Calculated properties

At the non-SCC DFTB (tight binding) level, α-quartz SiO2 in P3121 shows a volume of 12 Å³ per atom. In the lab, SiO2 (P3121) shows a volume of 13.03 Å³/atom (diffraction).

According to PET-OMAD-S (machine-learned potential), TaNi2 in I4/mmm (at 9 GPa) has a volume of 12 Å³ per atom. In the lab, TaNi2 (I4/mmm) at ambient pressure shows a volume of 13.23 Å³/atom (diffraction).

At the DFT-LDA level, Li2HfO3 in C2/m (+3% biaxial strain in the (001) plane) shows a volume of 11 Å³ per atom.

At the r²SCAN+rVV10 level, Ti3WSi4 in Pmmm shows a volume of 14 Å³ per atom.

At the PET-OMAD-S (machine-learned potential) level, Ba3HfZr2O9 in Cmmm (-1.5% biaxial strain in the (001) plane) shows a volume of 14 Å³ per atom.

According to WC, B1 AlN has a volume of 8 Å³ per atom. Experiment gives AlN (P63mc) a volume of 10.43 Å³/atom (diffraction).

At the CHGNet 0.3.0 (machine-learned potential) level, TaNbO5 in C2/m (at 6 GPa) shows a volume of 14 Å³ per atom.

According to PET-OMat-S (machine-learned potential), TiVSi4 in Amm2 (+2.4% biaxial strain in the (010) plane) has a volume of 14 Å³ per atom.

At the PET-MAD-S 1.6 (machine-learned potential) level, ZrWO5 in I4mm shows a volume of 19 Å³ per atom.

At the GGA-PBEsol level, HfTiN2 in P3m1 (-1% uniaxial strain along [1-100]) shows a volume of 10 Å³ per atom.

According to PET-MAD-S 1.6 (machine-learned potential), CaZrAg2Pb2 in P-62m (at 2 GPa) has a volume of 23 Å³ per atom.

According to GGA-PBE, LiTl2Bi3Se6 in C2/m (-0.75% biaxial strain in the (010) plane) has a volume of 29 Å³ per atom.

At the GGA-PBE level, Li4NbO4 in I4/m (+1.5% uniaxial strain along [100]) shows a volume of 11 Å³ per atom.

According to GGA-PBE, GeBi2S2Te2 in Imm2 has a volume of 34 Å³ per atom.

At the GGA-PBEsol level, marcasite FeTe2 in Pnnm (+2% uniaxial strain along [010]) shows a volume of 21 Å³ per atom. Measurements on unstrained FeTe2 (Pnnm) find a volume of 21.44 Å³/atom (diffraction).

According to GFN1-xTB (tight binding), NbW2MoSe8 in Pmm2 has a volume of 19 Å³ per atom.

At the PET-OMat-S (machine-learned potential) level, TaNbVN3 in P-6 (+3% biaxial strain in the (11-20) plane) shows a volume of 11 Å³ per atom.

According to SevenNet-l3i5 (machine-learned potential), ZnSnPAs in I2_12_12_1 (+0.75% uniaxial strain along [001]) has a volume of 25 Å³ per atom.

At the GGA-PBE level, Cd4HgZnTe6 in Cm (at 4 GPa) shows a volume of 32 Å³ per atom.

At the rigid-ion Morse (force field) level, GeSiO4 in Cmmm (+1% uniaxial strain along [100]) shows a volume of 9 Å³ per atom.

At the PBE+D4 level, Al5Ga3N8 in P-4 shows a volume of 11 Å³ per atom.

According to GGA-PBE, In2GaP3 in P3m1 (-1% biaxial strain in the (0001) plane) has a volume of 24 Å³ per atom.

At the MACE-MPA-0 (machine-learned potential) level, MnNi6Pt in P4/mmm shows a volume of 12 Å³ per atom.

According to PET-MAD-S 1.6 (machine-learned potential), Cd in R-3m (remark: doubtful: it relaxed to a cell whose proportions differ from the given one's by over 8%) has a volume of 21 Å³ per atom. Experiment gives Cd (P63/mmc) a volume of 21.59 Å³/atom (diffraction).

At the GGA-PBE level, La2Ag4LiMg in P4/mmm shows a volume of 24 Å³ per atom.

According to GGA-PBEsol, Ti2CrMoAl12 in P4/mmm has a volume of 15 Å³ per atom.

At the DFT-LDA level, HfWO4 in Pc (+1% biaxial strain in the (001) plane) shows a volume of 11 Å³ per atom.

At the EAM (force field) level, CoCu2Al in Immm (+1.5% biaxial strain in the (001) plane) shows a volume of 13 Å³ per atom.

At the GFN1-xTB (tight binding) level, GeSi7 in Pm (-2.4% uniaxial strain along [001]) shows a volume of 22 Å³ per atom.

At the GGA-PBE level, K2TaNbO6 in R3m (+2.25% biaxial strain in the (0001) plane) shows a volume of 14 Å³ per atom.

According to MACE-MPA-0 (machine-learned potential), YAlO3 in Imma (+1% biaxial strain in the (001) plane) has a volume of 11 Å³ per atom. When unstrained YAlO3 (P63/mmc) is measured, the volume is 12.34 Å³/atom (diffraction).

At the GGA-PBE level, WSnC2 in P3m1 shows a volume of 15 Å³ per atom.